DFT results

1. W3TaGeSi7 (Cm): optB88-vdW (remark: doubtful: it includes the strain energy of another functional's geometry) E_form -0.1 eV per atom
2. MgCd4O5 (#160): DFT (LDA) E_form -1.6 eV per atom
3. InGa2As3 (#119), ε_biax = +0.8% in the (001) plane: DFT-PBEsol E_strained − E_unstrained 0.854 meV per atom, average in-plane normal stress (+ tensile, − compressive) 0.750 GPa
4. Cu3Au-type TaIr3: DFT-PBE density of states within about 0.2 eV of the Fermi energy 0.368 states/eV per atom, mean Fermi velocity ⟨v_F⟩ 6.019 10⁵ m/s
5. Au2Ni3Sb2 (#8): MACE-MPA-0 (machine-learned potential) lowest zone-center optical phonon frequency (negative if imaginary) 65.12 cm⁻¹
6. Al2SeS, sheet, +1% biaxial strain in its plane: DFT-PBE valence band maximum below the vacuum level 5.9 eV
7. C15 MgZn2 (#227): DFT-PBE (remark: without LO-TO splitting) ω_max(Γ) 267 cm⁻¹
8. Co4NiAl5 (P4/m): TPSS density of states within about 0.2 eV of the Fermi energy 0.456 states/eV per atom, spin polarization near the Fermi level 46.95 %, largest single-site spin moment (m_max) 0.382 μ_B
9. Ni2CuAg (Amm2): DFT-PBE largest single-site spin moment (m_max) 0.249 μ_B
10. cesium bismuth bromide perovskite, under uniaxial strain of +3% in the [1-100] direction: HSE06@PBE calculated E_g 3.1 eV; vs expt.: unstrained Cs3Bi2Br9 (P-3m1): optical gap = 2.66 eV (powder, diffuse reflectance)
11. CrB-type CuZr: DFT-PBEsol density of states within about 0.2 eV of the Fermi energy 0.951 states/eV per atom, mean Fermi velocity ⟨v_F⟩ 2.361 10⁵ m/s, energy difference ΔE with respect to the Cm phase 5.81 meV per atom
12. HgBrI (#115): LDA (VWN) calculated E_g 0.7 eV; vs expt.: HgBrI (alloy, Cmc21): band gap = 2.7 eV (approximate absorption edge from UV-vis diffuse reflectance)
13. Sr2HfTiO6 (#123), under uniaxial strain of +3% in the [100] direction: DFT-PBE m_h* (harmonic average over directions) 1.280 m₀
14. Ca4As2Se (#187): HSE03 calculated E_g (direct) 0.679 eV
15. Ru2NbN3 (P-3m1): DFT-PBEsol (remark: doubtful: it includes the strain energy of another functional's geometry) E_form -0.1 eV per atom
16. Sn2CO6 (C222): r2SCAN0 calculated E_g 4.4 eV
17. Sn2Si3O10 (#5): DFT-r2SCAN E_form -2.4 eV per atom
18. Sr2CoVO6 (P4/mmm), at 8 GPa: DFT-PBEsol relative volume change -4.089 %
19. TaNb3N4 (#6), under uniaxial strain of -0.5% in the [010] direction: DFT-PBE volume per atom 13 Å^3/atom
20. Ir3Co5 (#42), ε_biax = -2.4% in the (100) plane: DFT-PBEsol (remark: doubtful) total magnetic moment per atom 0.9 Bohr magnetons per atom
21. hafnium nitride (#194): LAK (remark: doubtful) mean Fermi velocity ⟨v_F⟩ 5.474 10⁵ m/s
22. Sb4SeTe5 (#1), ε_biax = +1% in the (010) plane: r2SCAN+D3(BJ) E_strained − E_unstrained 0.996 meV per atom, average in-plane normal stress (+ tensile, − compressive) 0.513 GPa
23. HfTaN2 (#160), cell parameters taken from HfZrN2: DFT-PBEsol ρ_0λ within the basal plane 12.65 10⁻¹⁶ Ω m², c-axis resistivity scaling figure of merit (ρ_0λ) 11.28 10⁻¹⁶ Ω m²
24. Ga3Al2PAs4 (#160), under uniaxial strain of +2% in the [0001] direction: GFN1-xTB (tight binding) volume per atom 23 Å^3/atom
25. Hf2ZrGeSe8 (#160): DFT-PBEsol E_form -0.8 eV per atom
26. PbTi2SnO6 (P4/mmm): DFT-PBE volume per atom 12 Å^3/atom
27. AuCrC2O6 (#148): MACE-MPA-0 (machine-learned potential) (remark: doubtful: it relaxed to a cell whose proportions differ from the given one's by over 8%) volume per atom 12 Å^3/atom
28. rock-salt rubidium hydride, ε_biax = +1.5% in the (001) plane: HSE06@PBE calculated E_g 3.8 eV; vs expt.: unstrained RbH (Fm-3m): band gap = 4.91 eV (powder, optical transmission)
29. 4H-silicon carbide (#186), ε_biax = +2.4% in the (0001) plane: EDIP (force field) volume per atom 11 Å^3/atom; vs expt.: unstrained SiC (R3m): volume = 10.33 Å³/atom (diffraction)
30. WO3 (P4/nmm), +3% uniaxial strain along [110]: DFT-PBEsol (remark: doubtful) average transverse strain -1.038 %
31. Hg5SSe4 (#160), under uniaxial strain of +1% in the [0001] direction: DFT-r2SCAN E_strained − E_unstrained 0.496 meV per atom, uniaxial tensile stress (negative in compression) 0.556 GPa
32. GeBi4Te7 (P-3m1): rev-vdW-DF2 volume per atom 33 Å^3/atom